Simulation summary

r2SCANh+SOC run on MgGa₂HfO₆ (space group R3), under uniaxial strain of -1.2% in the [112̄0] direction finished: calculated E_gap = 5.28 eV
r2SCAN run on InGa₃Sb₄ (space group R3m) finished: enthalpy of formation = -0.21 eV atom⁻¹
LDA run on Rb₂LuInI₆ (space group Fm3̄m) finished: mean high-frequency relative permittivity = 4.195, directionally averaged long-wavelength refractive index = 2.048, extraordinary minus ordinary refractive index = 0.000
r2SCAN run on TiGeO₄ (space group P2₁2₁2), cell parameters taken from SnGeO₄ finished: mean nearest-neighbour (NN) spacing = 1.933 Å, average of the 6 shortest interatomic distances from the Ti site = 2.005 Å
r2SCAN+rVV10 run on 2H-BaNiO₃ (space group P6₃/mmc), biaxially strained by -0.75% in the (101̄0) plane finished: mean atomic volume = 12.9 Å³ per atom; vs measured: unstrained BaNiO3 (P63/mmc): volume = 13.20 Å³/atom (diffraction)
PET-MAD-S 1.6 (machine-learned potential) run on NaLiSn₂I₆ (space group R3) (remark: without LO-TO splitting) finished: maximum zone-center phonon frequency (no LO-TO splitting) = 172 cm⁻¹
PBEsol run on Si5C (space group P-6m2), -3% uniaxial strain along [1-100] (remark: without LO-TO splitting) finished: maximum zone-center phonon frequency (no LO-TO splitting) = 718 cm⁻¹
HSE06 run on NbPt₂ (space group Immm) finished: enthalpy of formation = -0.86 eV atom⁻¹
r2SCAN run on La₂MnCo₃Ge₄ (space group C222) finished: mean atomic volume = 18.0 Å³ per atom
r2SCAN run on Zr₂N₂O (space group C2/m) finished: mean atomic volume = 14.7 Å³ per atom
PBEsol run on LiTaIrIn (space group F4̄3m) finished: mean atomic volume = 15.5 Å³ per atom
PBEsol run on CdGaAlSeS₂Te (space group P1) finished: calculated minimum direct band gap = 1.565 eV